Ga2AlN3 [Imm2, No. 44]; GGA-PBEsol; cell volume per atom: 11.1 A^3/atom
Ti2AlCu [P4mm, No. 99], keeping the Ti2CoCu lattice; GGA-PBEsol; average DOS within approximately ±0.2 eV of the Fermi level: 0.895 states/eV per atom; ⟨vF⟩: 2.671 10⁵ m/s; ħω_p (directional average): 4.178 eV; bare in-plane plasma frequency ωp,ab: 4.340 eV; free-carrier plasma energy in the c direction: 3.833 eV; direction-averaged ρλ: 10.03 10⁻¹⁶ Ω m²
Co3Pt2Ni3 [P-4m2], +1.6% biaxial strain in the (001) plane; EAM (force field); strain energy Es: 2.653 meV/atom; mean biaxial stress (tension positive): 2.185 GPa
ordered Mg0.5Zn0.5O [P4/mmm, No. 123], +2% uniaxial deformation along [100]; LDA; low-frequency dielectric constant: 16.0
Mg3In2GeO8 [Cm]; GGA-PBEsol; E_f: -2.18 eV atom⁻¹
GeWO5 [I4mm, No. 107], keeping the SnWO5 lattice; GGA-PBEsol; mean NN distance: 1.900 Å; mean bond length between the Ge site and its 5 nearest neighbours: 1.930 Å
SnSeO5 [Pnma, No. 62]; MACE-MPA-0 (machine-learned potential); lowest zone-centre optic mode frequency (negative when imaginary): -118.4 cm⁻¹
ferroelectric orthorhombic hafnia; GGA-PBEsol; average electron effective mass: 1.83 m_e
ordered Zr0.5Ti0.5O2 [Cmmm, No. 65], biaxially strained by +2.4% in the (001) plane; PET-MAD-S 1.6 (machine-learned potential); strain energy Es: 14.26 meV/atom; mean biaxial stress (tension positive): 7.891 GPa
KMnSnF7 [Cmcm, No. 63]; PBE+U; magnetic moment per atom: 0.00 μB/atom
Mg3SbBi [P3m1, No. 156], biaxially strained by +1.6% in the (0001) plane; PBE+D3(BJ); strain energy Es: 3.860 meV/atom; mean biaxial stress (tension positive): 1.411 GPa
W2Mo2S3Se5 [Pm, No. 6], biaxially strained by +1.2% in the (001) plane; PBE+D3(BJ) (remark: doubtful); average electron effective mass: 0.64 m_e
CuIn [R-3m, No. 166]; GGA-PBEsol; calculated density: 8.521 g/cc; mean NN distance: 2.754 Å; lattice parameter a: 3.094 Å; unit cell dimension c: 12.58 Å; minimum pair distance r_min around Cu sites: 2.754 Å
ferroelectric lithium niobate [R3c, No. 161]; RPBE; cell volume per atom: 11.5 A^3/atom; vs expt.: volume 10.62 Å³/atom (293 K, diffraction)
TlBiSSe [P4/mmm, No. 123]; GGA-PBE; lattice parameter a: 4.313 Å; unit cell dimension c: 5.929 Å; calculated density: 7.895 g/cc; mean NN distance: 2.965 Å
ZnGeN2 [P3m1]; GGA-PBE; cell volume per atom: 12.0 A^3/atom; vs expt.: ZnGeN2 (Pna21): volume 11.40 Å³/atom (diffraction)